Calculated properties

the RPA on formation and cohesion (on r2SCAN's orbitals) gives C3HBN (P-3m1) a RPA cohesive energy of 6.14 eV per atom and a compound formation energy from RPA total energies of -0.47 eV per atom.
r2SCAN+U predicts that Fe3NaK2O6 (Cmc21) has a V/N of 16.1 A^3/atom.
r2SCAN predicts that MoNaSi2O6 (P-1) has a crystallographic density Dx of 4.12 g/cm^3 and a crystal binding energy relative to isolated atoms of 5.89 eV per atom.
r2SCAN+rVV10 gives the (01-13) surface of Th2PaAuAs2 (P-3m1) a work function of 3.33 eV.
r2SCAN+rVV10 predicts that antiperovskite SnBa3O (Pm-3m) has a V/N of 32.2 A^3/atom. Measurements on it find a volume of 32.34 Å³/atom (diffraction).
r2SCAN gives BaRuF5 (P21/c) a formation enthalpy of -2.92 eV per atom.
r2SCAN predicts that δ-NbN has a bulk modulus of 325 GPa. Experimentally, it has a bulk modulus of 319 GPa (on a polycrystal).
r2SCAN gives BeZn2O3 (Cmc21) a crystallographic density Dx of 5.28 g/cm^3, an energy above the convex hull of competing phases of 21 meV per atom and a crystal binding energy relative to isolated atoms of 4.61 eV per atom.